Simulation summary

Formula, Space group, System, measured, Theory, Remark, Result
CsRb3Gd4S8, No. 166, -, -, r2SCAN, without LO-TO splitting, highest optical phonon frequency at Γ 277 1/cm
Ag2HgSiSeTe3, No. 8, Cm order with 50% unlike pairs, -, MACE-MPA-0 (machine-learned potential), doubtful: it relaxed to a cell whose proportions differ from the given one's by over 8%, E_form -0.1 eV per atom
C13H12N2O2, No. 2, +2.4% biaxial strain in the (001) plane, -, RS-DDH, -, computed smallest direct gap 5.526 eV
Pt3Si, C2/m, -1% biaxial strain in the (100) plane, -, PBEsol, -, electronic DOS in a window of about ±0.2 eV centered on the Fermi energy 0.216 states/eV per atom; strain energy per atom 3.058 meV/atom; average in-plane stress (σxx + σyy)/2 (tensile > 0) -3.357 GPa
In3CuO, P4/mbm, on the lattice of Sc3CuO, -, LDA, -, electronic DOS in a window of about ±0.2 eV centered on the Fermi energy 0.285 states/eV per atom
Sr2CoSbO6, No. 87, -, -, r2SCAN, not the ground state; doubtful, E_form -2.3 eV per atom
Ti3TaAl2N2, No. 164, -, -, PET-MAD-S 1.6 (machine-learned potential), -, atomic volume 13 Å3/atom
Ti2Fe2Co2AlGa, No. 115, on the lattice of Ti2Fe2Ir2AlGa, -, r2SCAN, -, elastic stiffness c33 275.5 GPa; elastic stiffness c44 110.2 GPa; ν_VRH 0.178; longitudinal wave speed cL in a polycrystal 6.473 km s⁻¹; transverse elastic wave velocity in the polycrystal 4.049 km s⁻¹; Debye temperature (elastic) 562.0 K
Ca2Au2AsSb, P3m1, -, -, MN15-L, -, electronic DOS in a window of about ±0.2 eV centered on the Fermi energy 0.110 states/eV per atom
MgHg2Zn3Se6, Pmm2, -, -, HSE06, -, mass per unit volume 5.909 g cm⁻³; mean nearest-neighbour (NN) spacing 2.526 Å; cell parameter a 4.157 Å; lattice parameter b 4.161 Å; unit cell dimension c 17.80 Å; average distance from the Mg site to its 4 nearest neighbors 2.562 Å
Au8Ag3, No. 12, -, -, r2SCAN, -, electronic DOS in a window of about ±0.4 eV centered on the Fermi energy 0.253 states/eV per atom
Cs2LiMnH6, P-3m1, -, -, MS-B86bl, -, E_form -0.2 eV per atom
Xe, No. 194, -, "Xe (solid, Fm-3m): refractive index 1.485 (at 589 nm, 80 K)", LDA, -, strong-absorption edge at α = 10 × 10⁴ cm⁻¹ 6.819 eV; reflectivity at 589 nm 7.704 %; RI at 589 nm 1.768; k (589 nm) 0.000; RI at 193 nm 2.273; k (193 nm) 0.112
Ta9Ir, C2/m, "+2% uniaxial strain along [010], other dimensions held", -, N12, -, electronic DOS in a window of about ±0.2 eV centered on the Fermi energy 0.925 states/eV per atom
NbSnS2Se2, No. 164, -0.5% biaxial strain in the (0001) plane, -, v2-sregTM, -, computed electronic band gap 0.0 eV
Mg4RhPdGe2, No. 187, -, -, r2SCAN, -, electronic DOS in a window of about ±0.2 eV centered on the Fermi energy 0.170 states/eV per atom
PtCo3Al4, No. 229, -, -, MACE-MPA-0 (machine-learned potential), -, bulk modulus 190 GPa
Cu4ZnHgSn2Se6Te2, Cm, +3% uniaxial strain along [010], -, optPBE-vdW, -, strain energy per atom 3.449 meV/atom; stress along the uniaxial loading direction (positive for tension) 1.415 GPa
Be2Ag4SiGeS8, Amm2, -, -, PET-MAD-S 1.6 (machine-learned potential), -, lowest zone-center optical phonon frequency (negative if imaginary) 33.11 1/cm
La4AgS7, No. 12, -, -, SevenNet-0 (machine-learned potential), without LO-TO splitting, highest optical phonon frequency at Γ 286 1/cm
SbNiF6, No. 148, at 6 GPa, -, BLYP+SOC, -, electronic DOS in a window of about ±0.2 eV centered on the Fermi energy 0.299 states/eV per atom; largest single-site spin moment (m_max) 1.489 μB; maximum magnitude of the site-projected orbital moment 0.122 μB
InSb, No. 63, -1% biaxial strain in the (100) plane, "unstrained InSb (ZnS type, F-43m): band gap 0.17 eV (298 K)", HSE06, -, computed electronic band gap 0.0 eV
Ti2Co4IrPt, No. 123, -, -, r2SCAN, -, electronic DOS in a window of about ±0.2 eV centered on the Fermi energy 0.854 states/eV per atom
Pt3NiS8, No. 166, +1.6% biaxial strain in the (10-10) plane, -, HSE06+D3, -, computed electronic band gap 0.9 eV
Ir2PtAl3, Cmmm, -, -, HSE06, -, atomic volume 14 Å3/atom
C15H7Cl2N4O2, No. 14, -, "volume 11.85 Å³/atom (293 K, diffraction)", r²SCAN+D4, doubtful: the cell isn't fully relaxed, atomic volume 11 Å3/atom
Pd4Ge, P-1, -, -, PBEsol, -, atomic volume 15 Å3/atom
PuGe3, No. 221, -, -, PBEsol, not the ground state, E_form -0.5 eV per atom
Y2FeAu, P4/mmm, "+1.5% biaxial strain in the (001) plane, other dimensions held", -, r2SCAN, -, computed electronic band gap 0.0 eV
GeH3Cl, No. 36, at 4 GPa, -, HSE06+D3, -, atomic volume 13 Å3/atom
SrPbO3, R-3c, -, SrPbO3 (Pnma): band gap 1.76 eV (optical), HISS, -, computed electronic band gap 1.8 eV
Sn3HfS3Se5, No. 156, -, -, rev-vdW-DF2, -, median photon energy of the optical transitions 3.803 eV